Computed values

tetragonal Au1 Ir1 Mg5 (space group P4/mmm, no. 123) was studied in r2SCAN meta-GGA, where its magnitude of the Au quadrupole coupling constant equals 268 MHz and its highest Au NQR frequency equals 134 MHz.

Within r2SCAN meta-GGA, orthorhombic Ag1 Au1 La4 N1 (space group Cmcm, no. 63) is found to have an electric field gradient V$_{zz}$ at Au of 35.7 ×10²¹ V/m², an EFG asymmetry (Au) of 0.04, a magnitude of the Au quadrupole coupling constant of 473 MHz and a highest Au NQR frequency of 236 MHz.

trigonal Na1 Ni1 O8 S2 (space group P$\bar{3}$, no. 147) was studied in r²SCAN+U shifted to the HSE06 gap, where its real refractive index (589 nm) equals 0.87.

tetragonal Co2 Ir1 Zr5 (space group I4/mcm, no. 140) was studied in r2SCAN meta-GGA, where its magnitude of the Ir quadrupole coupling constant equals 136 MHz and its highest Ir NQR frequency equals 68.0 MHz.

Within r²SCAN + SOC, cubic Mg1 Rh2 V1 (space group Fm$\bar{3}$m, no. 225) is found to have a m$_{orb}$(V) for M ∥ a of 0.007 Bohr magnetons.

Electrons in monoclinic C$_4$H$_{10}$CaN$_2$O$_{10}$ (space group C2/c, no. 15) was studied in r²SCAN + SOC (remark: The electrons are so heavy that they may hop rather than move in bands, which the calculation assumes), where its (S²σ/τ)_max at T = 600 K equals 5.8 ×10¹⁰ W/(m K² s) and its (S²σ/τ)_max at T = 900 K equals 5.2 ×10¹⁰ W/(m K² s).

The 193Ir Mössbauer spectrum of monoclinic As2 Ba1 Ir2 (space group C2/c, no. 15) was studied in r2SCAN meta-GGA, where its Ir quadrupole splitting equals 2.45 mm/s, its electric field gradient V$_{zz}$ at Ir equals 14.0 ×10²¹ V/m² and its EFG asymmetry (Ir) equals 0.94.

Within r²SCAN + SOC, monoclinic Bi3 Sb1 Se6 (space group P2$_1$/m, no. 11) (remark: The undoped crystal's own electrons and holes change the coefficient by 10 μV/K or more up to 10¹⁸ per cm³ at 600 K and up to 10¹⁹ at 900 K, and the second set's often at heavier doping and lower temperature too. Those values, of which some even have their sign reversed, hang on the gap, and on giving electrons and holes the same relaxation time. r2SCAN usually makes a gap too narrow. HSE06 gives these bands a gap of 0.86 eV) is found to have an intrinsic Seebeck coefficient at 300 K of -617 μV/K.

Within r2SCAN meta-GGA, tetragonal Au1 Co1 N1 Sr2 (space group P4/mmm, no. 123) is found to have a Néel temperature T$_N$ of 289 K, a magnetic transition temperature from mean-field theory (MFT) of 878 K, a total magnon bandwidth W$_{mag}$ of 527 meV and a maximum spin wave speed c$_{max}$ of 270 km s⁻¹.

Sr2FeZrO6 (space group P4/mmm) was studied in r2SCAN meta-GGA, where its Curie–Weiss θ equals 508 K.

Within r2SCAN meta-GGA, orthorhombic Cr1 Ta1 Zr1 (space group Imma, no. 74) is found to have a Néel temperature T$_N$ of 550 K, a total magnon bandwidth W$_{mag}$ of 252 meV, a maximum spin wave speed c$_{max}$ of 85 km s⁻¹ and a lowest magnon propagation speed of 32 km s⁻¹.

Within r2SCAN meta-GGA, the 197Au Mössbauer spectrum of MnPtAuZn (space group P4mm) is found to have an Au quadrupole splitting of 0.67 mm/s, an electric field gradient V$_{zz}$ at Au of 6.32 ×10²¹ V/m² and an EFG asymmetry (Au) of 0.00.

Within r2SCAN meta-GGA, 6H-BaRuO$_3$ is found to have a quadratic spin-wave dispersion coefficient of 109 meV Å² and a magnetic exchange stiffness (A$_{ex}$) of 1.3 pJ/m.

Within r²SCAN + SOC, tetragonal Fe8 Ir1 (space group I4/mmm, no. 139) is found to have an anisotropy constant K of 1.71 MJ/m³, a magnetic anisotropy energy (MAE) of 0.15 meV per magnetic atom, a magnetocrystalline anisotropy field μ₀H_A of 1.8 T, a hardness parameter κ of 0.61 and a theoretical (BH)_max of 1158 kJ/m³.

monoclinic Ge2 La1 O7 Sc1 (space group C2, no. 5) was studied in r2SCAN meta-GGA, where its root mean square displacement (RMSD) of La along the crystallographic a axis at 298 K equals 0.071 Å, its root-mean-square displacement of lanthanum atoms along b at 298 K equals 0.072 Å, its root-mean-square displacement of lanthanum along the c axis at 298 K equals 0.098 Å, its root mean square displacement (RMSD) of Sc along the crystallographic a axis at 298 K equals 0.065 Å, its root-mean-square displacement of scandium atoms along b at 298 K equals 0.072 Å and its root-mean-square displacement of scandium along the c axis at 298 K equals 0.074 Å.

monoclinic Fe1 Li1 O8 W2 (space group C2/c, no. 15) was studied in r²SCAN + SOC, where its anisotropy constant K equals 0.32 MJ/m³ and its magnetic anisotropy energy (MAE) equals 0.26 meV per magnetic atom.

Within r²SCAN+rVV10 shifted to the HSE06 gap, C12H8AgN3O5 (space group P-1, No. 2) is found to have an optical absorption coefficient for vertical transitions at a wavelength of 589 nm of 31 per μm.

Within DD-RSH-CAM, a vacant Se site (VSe) in monoclinic Cu2 Hf1 Se3 (space group C2/m, no. 12) (4i Wyckoff site with reduced coordinates (0.42, 0, 0.65)) is found to have a trap level E$_t$ − E$_v$ (2+/0) of 0.64 eV and a trap depth E$_c$ − E$_t$ (2+/0) of 0.82 eV.

Within HSE06 + SOC, Mg2Ir5SiB2 (space group P4/mbm) is found to have an intrinsic Seebeck coefficient along the a axis at 900 K of 5 μV/K.

hexagonal Ge1 Mn1 Pt1 (space group P$\bar{6}$m2, no. 187) was studied in r2SCAN meta-GGA, where its electric field gradient V$_{zz}$ at Pt equals 9.25 ×10²¹ V/m² and its EFG asymmetry (Pt) equals 0.00.

Within r²SCAN+rVV10, rhombohedral Ba2 Ga1 Ir1 (space group R3m, no. 160) is found to have a magnitude of the Ga quadrupole coupling constant of 46.4 MHz and a highest Ga NQR frequency of 23.2 MHz.

Within r²SCAN0, V2AlC MAX phase (space group P63/mmc) is found to have a heat of formation of -0.6 eV atom⁻¹. In the lab, it shows a formation enthalpy of -188 kJ/mol (at 298 K, from a reaction's equilibrium temperature).

monoclinic O5 Sb1 V1 (space group C2/c, no. 15) (calculated at 600 K) was studied in r2SCAN meta-GGA, where its frequency ω at which the normalized cumulative κ$_L$ reaches 50% equals 83 cm⁻¹ and its frequency ω at which the normalized cumulative κ$_L$ reaches 90% equals 297 cm⁻¹.

Within r²SCAN + SOC, hexagonal As2 Cr1 Hf6 (space group P$\bar{6}$2m, no. 189) is found to have an anisotropy constant K of 0.39 MJ/m³ and a magnetic anisotropy energy (MAE) of 0.42 meV per magnetic atom.